Computed values

Formula, Space group, Case, Functional, Remark, Result, lab value
CrNi3S4, P-43m, -, r2SCAN, -, magnetization M 0.22 μB/atom, -
ClI2Sc, C2/m, -, HSE06+D3(BJ), -, calculated largest gap near EF 3.132 eV; calculated HOMO-LUMO energy gap ΔEHL 3.132 eV, -
PbSnSSe, R-3m, "(10-10) surface, 3.6 Å film", rSCAN, -, E_vac − E_VBM 4.81 eV, -
Au13Cu3, Amm2, "Au-site Pt (site 4 of 7), 1-in-26 replacement", r²SCAN+SOC, -, density of states within about 0.4 eV of the Fermi energy 0.288 states/eV per atom, -
AuIn3Ti4, P4/mmm, "(110) surface plane, 6.2 Å thick", HISS, doubtful: it includes the strain energy of another functional's geometry, specific surface energy 1.54 J/m^2, -
Hf3Zr3AlBi2, P-62m, "neutral Zr-on-Bi antisite, 27-atom cell, from the pure elements", r2SCAN, -, formation enthalpy 3.36 eV, -
Pd2PrSi2, I4/mmm, "Pd-site Li, with 25% lithium", PBEsol, not the ground state, largest single-site spin moment (m_max) 1.942 μB, -
BiScSe3, R3m, -, vdW-DF-cx, doubtful: it includes the strain energy of another functional's geometry, heat of formation -1.03 eV/atom, -
B8Nb7Ru6, P6/m, "B-site P (6-fold site), 1-in-16 replacement", r2SCAN, -, unit-cell edge length a 9.519 Å; c-axis length 3.176 Å; average nearest-neighbor distance at the 6-coordinate dopant site 2.347 Å; change in cell volume per atom 1.477 %, -
Cu4Ga6Y, P-6m2, "Ga-site Si (12-fold site), with 5.56% silicon", vdW-DF-cx, -, density of states within about 0.4 eV of the Fermi energy 0.317 states/eV per atom, -
AsSbSr3, Pmmn, "(100) surface plane, 4.7 Å thick", mBEEF, doubtful: it includes the strain energy of another functional's geometry, specific surface energy 0.63 J/m^2, -
AlC2Hf4Te, P-6m2, -, r2SCAN, -, volume per atom 17.1 Å³ per atom, -
CoMnO4, C2/m, "ultrathin sheet, layer count 1", r2SCAN, -, magnetization M 0.67 μB/atom, -
Ga8Pt6Si, R-3, "neutral missing Ga atom (6-fold site), 30-atom supercell", r2SCAN, -, density of states within about 0.4 eV of the Fermi energy 0.210 states/eV per atom, -
AlRu5Ti4, P4/mmm, -, PET-MAD-S 1.6 (machine-learned potential), -, single-crystal elastic constant C44 69.97 GPa; Voigt-Reuss-Hill Poisson ratio ν_VRH 0.258, -
LaHfNO2, I212121, "neutral La vacancy, 30-atom cell", r2SCAN, -, calculated largest gap near EF 2.716 eV; calculated HOMO-LUMO energy gap ΔEHL 0.000 eV, undoped LaHfNO2 (Pnma): band gap 3.35 eV
In4GaP4Sb, Cm, -, optB88-vdW, -, calculated HOMO-LUMO energy gap ΔEHL 0.000 eV, -
MnIr3Al2, P-3m1, -, MACE-MPA-0 (machine-learned potential), -, bulk modulus K 255 GPa, -
Mg2ZnS2Se, Cmc21, "Bi substituting for Zn, 1 in 8", r2SCAN, -, total magnetization of the cell 1 μB; largest single-site spin moment (m_max) 0.313 μB, -
Au2Mg3Zr, Pmc2_1, "(110) surface plane, 12.1 Å thick", HSE06, -, calculated E_gap 0.00 eV, -
Ag3F12Sb, P-1, -, r2SCAN, -, unit-cell edge length a 5.346 Å; b-axis lattice constant 5.706 Å; c-axis length 7.914 Å, -
IrB (iridium monoboride), Pnma, "(010) surface plane, 7.7 Å thick", HSEsol, -, density of states within about 0.4 eV of the Fermi energy 0.164 states/eV per atom, -
Cs2Li2TiO4, P-1, "N substituting for O (site 2 of 4), 1 in 16", PBEsol, -, substitution energy 5.46 eV, -
Cd2PbTe3, P1, "neutral Pb-on-Cd antisite defect (site 1 of 4), relative to the pure elements, supercell of 36 atoms", HSE06, doubtful: it includes the strain energy of another functional's geometry, formation enthalpy 0.66 eV, -
RbLi2F3, Immm, "(100) surface, 5.8 Å film", PBEsol, -, specific surface energy 0.42 J/m^2, -
MgSSe2Zn2, P3m1, "(11-20) surface plane, 6.0 Å thick", optPBE-vdW, -, E_vac − E_VBM 6.01 eV, -
In5AsSb4, I-4, "(100) surface, 10.2 Å film", GAM, doubtful: it includes the strain energy of another functional's geometry, specific surface energy 0.43 J/m^2, -
V4Pd5, I4/mmm, -, r2SCAN, -, volume per atom 14.1 Å³ per atom, -
K2AuCoO4, Amm2, "(010) surface, 4.4 Å film", PBEsol, -, electron affinity 2.45 eV, -
RhSn4, P4/nbm, -, PBEsol, -, bulk modulus K 75 GPa, -
Ba2SnBi2, P4/mbm, "(100) surface, 8.4 Å film", r²SCAN+SOC, -, E_vac − EF 2.51 eV, -
As4NiPd2PtY4, Pm, -, MACE-MPA-0 (machine-learned potential), -, volume per atom 19.9 Å³ per atom, -